{"compound": "Pd", "observed": "volume = 14.71 Å³/atom (diffraction)", "method": "TPSS", "average volume per atom [Å3/atom]": 14.9}
{"compound": "B4Co3FeY2", "space_group": "C222", "method": "PBEsol", "average volume per atom [Å3/atom]": 11.6}
{"compound": "Ba3O9TaTi2", "space_group": "P4/mmm", "method": "SevenNet-l3i5 (machine-learned potential)", "lowest zone-center optical phonon frequency (negative if imaginary) [1/cm]": 60.97}
{"compound": "CsCl-type HgMn", "system": "-1% uniaxial strain along [001]", "observed": "unstrained HgMn (Pm-3m): volume = 18.21 Å³/atom (diffraction)", "method": "PBEsol", "average volume per atom [Å3/atom]": 16.9}
{"compound": "Al2B4N3P3", "space_group": "Amm2", "method": "rev-vdW-DF2", "ΔEf [eV atom⁻¹]": -0.34}
{"compound": "B2 InPd", "system": "at 7.5 GPa", "method": "rSCAN", "average volume per atom [Å3/atom]": 16.7}
{"compound": "CaHf2O6Pb", "space_group": "Amm2", "method": "SevenNet-l3i5 (machine-learned potential)", "ΔEf [eV atom⁻¹]": -2.95}
{"compound": "BP", "system": "two-dimensional crystal", "method": "HSEsol", "electron affinity (EA) [eV]": 4.09}
{"compound": "Ge2SiSn", "space_group": "P3m1", "system": "at 3 GPa", "method": "LDA", "density of states within about 0.2 eV of the Fermi energy [states/eV per atom]": 0.068}
{"compound": "CrN3TiV", "space_group": "P-3m1", "system": "on the lattice of CrTiNbN3", "method": "LAK", "magnetic moment per atom [μB/atom]": 0.72}
{"compound": "cubic perovskite YAlO3", "space_group": "Pm-3m", "system": "at 10 GPa", "method": "HSE06@PBE", "calculated lowest direct band-gap energy E_dir [eV]": 5.398}
{"compound": "CrLa2O6V", "space_group": "R-3", "method": "PBEsol", "remark": "not the ground state", "D_calc [g/cc]": 6.803, "mean nearest-neighbour distance [Å]": 2.053, "lattice constant a [Å]": 5.531, "c-axis length [Å]": 13.18, "⟨dNN⟩ (V site, 6-fold coordination) [Å]": 1.980}
{"compound": "Cu3Au-type TiZn3", "method": "PBE", "single-crystal elastic constant C44 [GPa]": 74.45, "Hill-averaged Poisson ratio": 0.310, "longitudinal wave velocity of the polycrystalline aggregate [km/s]": 4.836, "transverse sound velocity vt of the polycrystalline aggregate [km/s]": 2.535, "Debye temperature from elastic constants [K]": 341.7}
{"compound": "zinc-blende CdS", "space_group": "F-43m", "system": "+0.75% biaxial strain in the (111) plane", "method": "PBE", "energy difference ΔE with respect to the unstrained lattice [meV per atom]": 0.857, "mean in-plane stress σ∥ (positive = tensile) [GPa]": 0.698}
{"compound": "C6GeSi5", "space_group": "P3m1", "system": "+1.5% uniaxial strain along [11-20]", "method": "PBE", "harmonic average of the effective mass of holes over crystal directions [mₑ]": 0.596}
{"compound": "K3NbO8", "space_group": "I-42m", "system": "+3.6% biaxial strain in the (100) plane", "method": "PBEsol", "average volume per atom [Å3/atom]": 15.7}